Computed values

Within DFT-PBEsol, PdAl (R3̄m) is found to have a density of states within about 0.4 eV of the Fermi level of 0.324 states/eV per atom and a highest zone-centre vibration of the computed cell of 280.1 cm⁻¹. Within PET-MAD-S 1.6 (machine-learned potential), RbBrCl₂ (P6₃/mmc) is found to have a formation energy of -1.23 eV/atom. Experiment gives RbBrCl2 (phase not stated) a formation enthalpy of -116.2 kcal/mol (298 K). Within N12, BaMg (Imma) is found to have a density of states within about 0.2 eV of the Fermi level of 1.080 states/eV per atom and a mean Fermi velocity of 3.619 10⁵ m/s. Within PET-OMAD-S (machine-learned potential), Cu₂ZnSiSe₂Te₂ (Fmm2) is found to have a volume of 23.4 Å³/atom. Within PET-OMat-S (machine-learned potential), MoAu₈ (I4/mmm) is found to have a volume of 17.8 Å³/atom. Within DFT-HSE06, fluorite-type LuH2 (Fm-3m) is found to have a computed band gap of 0.00 eV. In the lab, it shows a band gap of 0 eV (cubic fluorite, metallic, no gap). Within DFT-HSE06, Rh3In (Pm-3m) (on the lattice of Pt3In) is found to have a lowest optical phonon at the zone centre (negative if imaginary) of 109.2 cm⁻¹. In₅AlP₄As₂ (P3m1) (+2.4% (0001) biaxial strain, out-of-plane dimension fixed) was studied in GFN1-xTB (tight binding), where its energy relative to the unstrained cell equals 12.71 meV/atom and its mean in-plane stress, positive in tension equals 3.112 GPa. GaBNSb (P3m1) (+3.6% (0001) biaxial strain, out-of-plane dimension fixed) was studied in DFT (LDA), where its density of states within about 0.2 eV of the Fermi level equals 0.144 states/eV per atom, its energy relative to the unstrained cell equals 33.07 meV/atom and its mean in-plane stress, positive in tension equals 9.289 GPa. scandium(III) selenide (Sc₂Se₃) (Immm) (+1% strain along the [010] axis, no transverse cell relaxation) was studied in DFT (LDA), where its computed smallest direct gap equals 1.130 eV. In the lab, unstrained Sc2Se3 (Fddd) shows a band gap of 2.13 eV. Within MS1, pyrochlore cadmium pyrotantalate is found to have a volume of 13.0 Å³/atom. Experiment gives it a volume of 12.71 Å³/atom (diffraction). GeSi7 (R3) was studied in vdW-DF3-opt1, where its density of states within about 0.2 eV of the Fermi level equals 0.098 states/eV per atom. Within DFT-PBEsol, Mg₅S₃Se₂ (Cm) ((001)-plane biaxial strain: -2.4%) is found to have a lowest optical phonon at the zone centre (negative if imaginary) of 55.66 cm⁻¹, a mean electronic relative permittivity of 4.428 and a long-wavelength refractive index (mean over directions) of 2.104. Within DFT-HSE06, Sr₂CuO₄ (I4/mmm) (under 16 GPa) is found to have a lowest optical phonon at the zone centre (negative if imaginary) of 145.9 cm⁻¹. Within rVV10, Ga₇AlS₈ (P3m1) (remark: without LO-TO splitting) is found to have a highest zone-center phonon frequency of 436 cm-1. CaAuAs (I4₁md) was studied in DFT-r2SCAN (remark: doubtful: it includes the strain energy of another functional's geometry), where its formation energy equals -0.90 eV/atom.